Simulation summary

MoSTe (P$\bar{6}$m2, no. 187), neutral sulfur vacancy, periodic cell with 54 atoms / r²SCANh (remark: doubtful: the moment doesn't fit the electron count, so bands are partly filled on this k-mesh) / calculated widest gap near the Fermi level: 0.502 eV / calculated gap between filled and empty levels: 0.000 eV / net spin moment of the cell: 2.5 μB / largest spin moment on one atom: 0.912 μB
BiAlMg$_{2}$O$_{6}$ (R3, no. 146), neutral bismuth vacancy, periodic cell with 40 atoms / HSE / calculated widest gap near the Fermi level: 1.410 eV / calculated gap between filled and empty levels: 0.292 eV / net spin moment of the cell: 5 μB / largest spin moment on one atom: 0.675 μB
SnHgPb$_{2}$Se$_{4}$ (P2/m, no. 10) / r²SCAN / mean distance from Se to its 6 nearest neighbours: 3.015 Å
β-tellurium monoiodide, antimony replacing tellurium (5-fold site), site fraction 1/12 / TM (remark: doubtful: it includes the strain energy of another functional's geometry) / substitution energy: 0.29 eV
ZnYMgCa(110) (F$\bar{4}$3m, no. 216), 10.4 Å slab / HSE / calculated band gap: 0.00 eV
Sn$_{2}$Rh(101) (I4/mcm, no. 140), 6.4 Å slab / HISS / work function: 4.44 eV
HfZrS4 (C2/c), sheet, 2 layers / SCAN+rVV10 / electron affinity: 5.26 eV
CdCu$_{2}$SiS$_{4}$ (I$\bar{4}$2m, no. 121), bismuth replacing cadmium, site fraction 1/5 / GGA-PBEsol / net spin moment of the cell: 1 μB / largest spin moment on one atom: 0.268 μB
InAg$_{2}$La$_{5}$ (I4/mcm, no. 140), neutral lanthanum vacancy (14-fold site), periodic cell with 32 atoms / HSE / density of states within about 0.4 eV of the Fermi level: 0.995 states/eV per atom
YNi2Sb2 (P4/nmm) / MACE-MPA-0 (machine-learned potential) / volume: 19.6 Å³/atom
ZnCu$_{2}$I$_{4}$(101) (I$\bar{4}$2m, no. 121), 5.3 Å slab / sX-LDA / calculated band gap: 3.82 eV; vs expt.: ZnCu2I4 (I-42m): band gap 3.1 eV (film, optical absorption)
AuLaO (R$\bar{3}$m, no. 166) / r²SCAN / hole mass (harmonic mean over directions): 1.065 m_e
SbTe$_{5}$ (P2/m, no. 10), indium replacing antimony, site fraction 1/4 / r²SCAN / substitution energy: -0.71 eV
pyroxene-type GaBiO$_{3}$, zirconium replacing bismuth, site fraction 1/8 / TASK / net spin moment of the cell: 1 μB / largest spin moment on one atom: 0.350 μB
Al$_{8}$Cu$_{3}$Ag$_{2}$(110) (Cmmm, no. 65), 6.8 Å slab / HSEsol (remark: doubtful) / density of states within about 0.2 eV of the Fermi level: 0.308 states/eV per atom
SiGe$_{5}$O$_{12}$ (Cm, no. 8) / MACE-MPA-0 (machine-learned potential) / energy of formation: -1.96 eV/atom
Fe9ReGe8 (Cmmm), close pair / HSE / density of states within about 0.4 eV of the Fermi level: 0.337 states/eV per atom / spin polarisation near the Fermi level: -6.15 % / net spin moment of the cell: 45.7 μB / largest spin moment on one atom: 2.811 μB
VY$_{2}$AsO$_{8}$(100) (I$\bar{4}$m2, no. 119), 7.1 Å slab / GGA-PBEsol / ionization energy: 7.41 eV
Zr2V3Ir (R-3m), Mo substituting for V, 1 in 12 / TM (remark: doubtful: the average over energy may be far from the value at the Fermi level itself, and can even change the other way) / density of states within about 0.4 eV of the Fermi level: 0.836 states/eV per atom
AlMoTi$_{2}$(110) (P4/mmm, no. 123), 6.8 Å slab / GGA-PBEsol / work function: 4.59 eV
MgB4 (Pnma), N substituting for B (4-fold site), 1 in 32 / r²SCAN+SOC / substitution energy: 1.23 eV
Zn$_{2}$Au$_{3}$Pd$_{7}$ (Fmmm, no. 69), gallium replacing zinc, site fraction 1/6 / HSE / density of states within about 0.4 eV of the Fermi level: 0.352 states/eV per atom
SrTcO3, (110) film, about 10 Å thick (on the ordered crystal's own axes), with S for the outermost O / HSE / calculated band gap: 1.28 eV
Ni$_{4}$PtIr$_{3}$Si$_{8}$ (Pm, no. 6), neutral nickel vacancy (site 2 of 4), periodic cell with 32 atoms / HSE / density of states within about 0.4 eV of the Fermi level: 0.190 states/eV per atom
permingeatite (Cu$_{3}$SbSe$_{4}$) / HSEsol / density of states within about 0.4 eV of the Fermi level: 0.052 states/eV per atom
Sc5GeS5 (C2/m) / r²SCAN+D3(BJ)-ATM / density of states within about 0.4 eV of the Fermi level: 0.214 states/eV per atom
ordered Sn$_{0.25}$Si$_{0.75}$ (Pm, no. 6), antimony replacing tin (site 3 of 3), site fraction 1/6 / r²SCAN / density of states within about 0.4 eV of the Fermi level: 0.195 states/eV per atom
Sc$_{5}$SiTe$_{4}$(100) (I4/m, no. 87), 9.1 Å slab / HSE / work function: 3.18 eV
NiCr2S4 (Fd-3m), neutral Ni interstitial, 28-atom cell, from the pure elements / r²SCAN (remark: doubtful: it includes the strain energy of another functional's geometry) / defect formation energy: 2.48 eV
ordered Mg$_{0.2}$Zn$_{0.8}$Se$_{0.8}$Te$_{0.2}$ (C2, no. 5) / HSE / lattice constant a: 5.838 Å / lattice constant b: 29.19 Å / lattice constant c: 4.127 Å / density: 4.870 g/cm³ / mean distance to the nearest neighbour: 2.508 Å / mean distance from Te to its 4 nearest neighbours: 2.618 Å
NiBa$_{2}$P(11$\bar{2}$0) (R3m, no. 160), 6.1 Å slab / PET-OMat-S (machine-learned potential) / surface energy: 0.36 J/m2
Na2PdH4 (I4/mmm), (100) surface, 13.1 Å film / GGA-PBEsol / surface energy: 0.35 J/m2